With DFT-r2SCAN, we obtain for a neutral Si vacancy (site 3 of 3) in open-framework Si (Si24) in Cmcm (36-atom cell, from the pure elements) (remark: doubtful: it includes the strain energy of another functional's geometry) a defect formation energy of 3.83 eV.

With DFT-PBE, we obtain for ScInGe2O7 in C2 a volume of 13.2 Å³/atom.

Calculations on a (110)-oriented MnFePtGa surface in F-43m (6.3 Å film) with DFT-PBE yield a work function of 4.68 eV.

Calculations on a two-dimensional crystal of WSSe in P-3m1 (3 layers) with DFT-PBEsol yield a mean electron mass of 0.54 m_e.

With DFT-PBE, we obtain for neutral V_Mg in antifluorite Mg2Ge in Fm-3m (24-atom cell, Mg-rich) (remark: doubtful: it includes the strain energy of another functional's geometry) a defect formation energy of 1.48 eV.

With DFT-PBE, we obtain for LaCu2Si2 in I4/mmm a density of states within about 0.4 eV of the Fermi level of 0.281 states/eV per atom.

Calculations on a (101)-oriented surface of stishovite (SiO2) in P42/mnm (11.3 Å film) with PBE+D4 (remark: doubtful: it includes the strain energy of another functional's geometry) yield a surface energy of 2.37 J/m2. Experiment gives SiO2 (amorphous) a mean surface energy of 0.26 J/m² (296 K, total surface energy (enthalpy), heat of solution).

Calculations on N_O (site 1 of 3) in InAlO3 in R3m (16.7% N) with LDA (VWN) yield a net spin moment of the cell of 1 μB and a largest spin moment on one atom of 0.640 μB.

With SevenNet-0 (machine-learned potential), we obtain for cubic perovskite NaNbO3 a volume of 12.9 Å³/atom. Measurements on NaNbO3 (Pm-3m) find a volume of 12.24 Å³/atom (diffraction).

Calculations on a (10-11)-oriented alpha-Ga2O3 surface (8.3 Å film) with MACE-MPA-0 (machine-learned potential) yield a surface energy of 1.16 J/m2.

With DFT-PBE, we obtain for Zr2Nb3CN4 in Immm an energy of formation of -1.18 eV/atom.

With DFT-HSE06, we obtain for a (11-20)-oriented ordered Cd0.5Hg0.5S surface in R3m (8.4 Å film) an ionization energy of 6.41 eV.

Calculations on a (11-20)-oriented hexagonal ZnTe surface in P63mc (8.7 Å film) with rev-vdW-DF2 yield an electron affinity of 3.66 eV. As measured, ZnTe (F-43m) has an electron affinity of 3.53 eV.

With PET-OMat-S+D3(BJ) (machine-learned potential), we obtain for In4AlGaSe3S3 in Cm an energy of formation of -0.56 eV/atom.

Calculations on neutral V_Li in Li3Mg3Hg2 in P-6m2 (24-atom cell, from the pure elements) with DFT-PBEsol yield a defect formation energy of 0.92 eV.

Calculations on Lu2Pd2In in P4/mbm with DFT-PBEsol (remark: doubtful: the k-mesh, or the interpolation on it, may be too coarse) yield a density of states within about 0.2 eV of the Fermi level of 0.564 states/eV per atom.

With HSE06@PBE, we obtain for a two-dimensional crystal of matlockite-type BiOI (3 layers) a calculated band gap of 2.30 eV. In experiments on bulk BiOI (tetragonal, P4/nmm), the band gap is 1.83 eV (powder, UV-vis diffuse reflectance).

With PBE+D3(BJ), we obtain for neutral V_Te (site 1 of 8) in ordered W0.75Mo0.25Te2 in Pm (24-atom cell) a density of states within about 0.4 eV of the Fermi level of 0.360 states/eV per atom.

Calculations on MnFePtNi in P4mm with DFT-PBEsol yield a lattice constant a of 2.684 Å and a lattice constant c of 6.988 Å.

With PBE+D3(BJ), we obtain for a sheet of HfVS4 in P2/c (1 layer) a cleavage energy of 0.49 J/m2.

Calculations on a (11-20)-oriented hexagonal WC surface in P-6m2 (4.4 Å film) with DFT-PBE yield a surface energy of 3.84 J/m2. As measured, WC (P-6m2) has a mean surface energy of 2.8 J/m².

With DFT-PBEsol, we obtain for Na_Li in LiC in Immm (1 in 16) a lattice constant a of 3.644 Å, a lattice constant b of 4.858 Å, a lattice constant c of 5.441 Å, a mean distance from the doped site to its 7 nearest neighbours of 2.502 Å and a change in volume per atom of 3.383 %.

With DFT-r2SCAN, we obtain for B_Si (site 1 of 5) in SnSi5C6 in P3m1 (1 in 15) (remark: doubtful: it includes the strain energy of another functional's geometry) a substitution energy of 2.19 eV.

With r2SCAN+rVV10, we obtain for a two-dimensional crystal of GeBiSbTe4 in R3m (1 layer) (remark: doubtful) an ionization energy of 5.25 eV.